First-principles data

In the lab, bulk Hf3Ge2 (P4/mbm) shows a band gap of 0 eV (metallic, no gap). At the HSE06 level, the (101) surface of Hf3Ge2 (P4/mbm) (8.1 Å film) shows a calculated bandgap energy of 0.0 eV.

At the PBEsol+DMFT level, Zn4MnMgSe6 (P-6) shows a calculated bandgap energy of 0.6 eV.

According to GGA-PBEsol, the (100) surface of CdC4N2H4Cl2 (C2/m) (5.8 Å film) has a calculated bandgap energy of 2.2 eV.

At the HSE06 level, the (110) surface of Ti2Cr2C3 (C2/m) (11.3 Å film) shows a calculated bandgap energy of 0.0 eV.

According to HISS, the NaO (11-20) surface (P63/mmc) (film thickness 5.5 Å) has a calculated bandgap energy of 3.7 eV.

At the HSE06 level, BiIn2Se4 (Imma) shows a calculated bandgap energy of 0.0 eV.

According to HISS, the GaZn2Au2Sc (10-10) surface (P-3m1) (film thickness 11.6 Å) has a calculated bandgap energy of 0.0 eV.

At the optB88-vdW level, the SnSr2S3 (001) surface (C2/c) (film thickness 4.0 Å) shows a calculated bandgap energy of 1.0 eV.

According to LAK, LiCu3ZrSe4 (P-43m) has a calculated bandgap energy of 2.1 eV.

At the HSEsol level, the SnRu5Sc6 (001) surface (Immm) (film thickness 20.3 Å) shows a calculated bandgap energy of 0.0 eV.

According to GGA-PBEsol, the (10-11) surface of BaMg2P2O8 (P-3) (4.0 Å film) has a calculated bandgap energy of 4.2 eV.

At the optB88-vdW level, the (110) surface of CaPdBi (F-43m) (11.8 Å film) shows a calculated bandgap energy of 0.0 eV.

According to HSE06, AuKSeS (I4/m) has a calculated bandgap energy of 1.9 eV.

According to GGA-PBEsol, the Ga2Ir2ScMg (11-20) surface (P-3m1) (film thickness 4.3 Å) has a calculated bandgap energy of 0.0 eV.

According to LDA, Al2CO (I-42d) has a calculated bandgap energy of 1.8 eV.

At the HSE06 level, NiTiSi (P-62m) shows a calculated bandgap energy of 0.0 eV.

At the GGA-PBEsol level, the CoRh4V4 (001) surface (I4/mmm) (film thickness 7.3 Å) shows a calculated bandgap energy of 0.0 eV.

At the HSE06 level, the Ti3Zr3SiAs2 (10-10) surface (P-62m) (film thickness 17.9 Å) shows a calculated bandgap energy of 0.0 eV.

According to HSE06, the Sn2NiLa6 (111) surface (Fm-3m) (film thickness 17.6 Å) has a calculated bandgap energy of 0.0 eV.

According to r²SCAN, Cu4Ag2Ni (Cm) has a calculated bandgap energy of 0.0 eV.

According to HSE06, a (001) slab of Mo2WNb3 (slab thickness ca. 14 Å, Miller indices {110} in the underlying cubic lattice, Ta substitution at the outermost Mo positions) has a calculated bandgap energy of 0.0 eV.

According to LDA, Ti5Ge (Cmmm) has a calculated bandgap energy of 0.0 eV.

At the HSE06+D3 level, a two-dimensional structure of Bi2S2Se (R-3m) (2-layer stack) shows a calculated bandgap energy of 1.6 eV.

According to LDA, the Sn3GeSi2 (010) surface (Cm) (4.2 Å slab, dangling bonds saturated with H) has a calculated bandgap energy of 1.8 eV.